Simulation summary

When hexagonal diamond Si in No. 194 (-2.4% biaxial strain in the (11-20) plane) is calculated with HSEsol, the theoretical energy gap is 0.30 eV. As measured, unstrained Si (4-layer polytype, P63/mmc) has a band gap of 1.2 eV (optical transmission).
We ran PET-OMat-S (machine-learned potential) on FeNiSe4 in P21/c and found that its incompressibility is 105 GPa.
When Y2Ag in P-62m (at 2 GPa) is calculated with LAK, the theoretical energy gap is 0.00 eV.
We ran PBEsol+SOC on TiTaMn$_4$ in No. 216 and found that its DOS near E$_F$ (about ±0.2 eV) is 1.341 states/eV per atom, its highest spin moment of any atom is 0.794 Bohr magnetons and its maximum absolute site-resolved orbital moment m$_{orb}$ is 0.006 Bohr magnetons.
When Ru$_2$Cu$_3$PtAl$_6$ in No. 123 is calculated with DFT-PBEsol, the cell volume per atom is 13.3 Å^3/atom.
When KIrTe$_2$ in No. 166 is calculated with DFT-HSE06, the incompressibility is 49 GPa.
When Mg$_4$Pb$_3$S$_6$Se in No. 160 is calculated with DFT (LDA), the directionally averaged hole effective mass (harmonic mean) is 1.744 m_0.
We ran DFT-HSE06 on In2Ga3As5 in Imm2 (+3% biaxial strain in the (001) plane) and found that its theoretical minimum direct band gap is 0.440 eV. When Ga0.6In0.4As (alloy, F-43m) is measured, the band gap is 0.9 eV (polycrystal, direct, n-type, extrapolated to 0 K, optical absorption).
We ran SCAN+rVV10 on Ga2Mn2Y in I4/mmm (remark: not the ground state) and found that its DOS near E$_F$ (about ±0.2 eV) is 0.677 states/eV per atom, its degree of spin polarisation around E$_F$ is -15.57 % and its highest spin moment of any atom is 3.761 Bohr magnetons.
We ran EAM (force field) on PtAgCuAl in No. 47 (+0.8% biaxial strain in the (001) plane) (remark: doubtful: it relaxed to a cell whose proportions differ from the given one's by over 8%) and found that its strain energy is 0.836 meV per atom and its direction-averaged in-plane stress σ$_{ip}$ (positive for tension) is 1.121 GPa.
When C$_4$H$_9$PO$_4$Se in No. 7 (at 2 GPa) is calculated with GW (G0W0 from HSE06), the theoretical energy gap is 6.74 eV.
We ran DFT-PBEsol on La$_2$RhIn$_4$Ge$_2$ in No. 139 and found that its cell volume per atom is 23.6 Å^3/atom.